Volume: theory against experiment

C10H10N4 (P-1)
- calculated, r2SCAN+rVV10: 8.78 Å³/atom
- measured: 9.26 Å³/atom (203 K, diffraction)

Ce3TiSb5 (P63/mcm)
- calculated, r²SCAN: 27.07 Å³/atom
- calculated, r2SCAN+rVV10: 26.59 Å³/atom
- measured: 26.65 Å³/atom (295 K, diffraction)

Cs2TlCl5 (Pnma)
- calculated, r2SCAN+rVV10: 32 Å³/atom
- measured: 32.49 Å³/atom (diffraction)

HoMn2Si2 (I4/mmm)
- calculated, SevenNet-l3i5 (machine-learned potential): 15.54 Å³/atom
- calculated, SCAN+rVV10: 15.28 Å³/atom
- calculated, PBEsol: 15 Å³/atom
- calculated, r²SCAN: 15.6 Å³/atom
- measured: 15.93 Å³/atom (diffraction)